According to r²SCAN+rVV10, delafossite CuScO$_2$ in R$\bar{3}$m has a computed widest gap in the density of states around E$_F$ of 2.494 eV and a computed highest occupied to lowest unoccupied eigenvalue gap of 2.494 eV. Measurements on it find an optical gap of 3.88 eV (3-layer polytype, powder, UV-vis absorption spectra).

At the DD-r²SCANH level, BiTlNa$_2$I$_6$ in R3 shows a computed widest gap in the density of states around E$_F$ of 3.512 eV and a computed highest occupied to lowest unoccupied eigenvalue gap of 3.512 eV.

At the r2SCAN level, a neutral As-on-P antisite in In2Ga2PAs3 in Fmm2 (32-atom cell) shows a computed widest gap in the density of states around E$_F$ of 0.506 eV and a computed highest occupied to lowest unoccupied eigenvalue gap of 0.506 eV.

According to B1WC, a neutral vacant Mn site (site 2 of 2) in Mn$_2$MgP$_2$O$_8$F$_2$ in P1 (30-atom cell) has a computed widest gap in the density of states around E$_F$ of 1.394 eV, a computed highest occupied to lowest unoccupied eigenvalue gap of 1.394 eV, a total spin moment m$_s$ of the cell of 9 μB and a maximum spin magnetic moment on a single atom of 2.950 μB.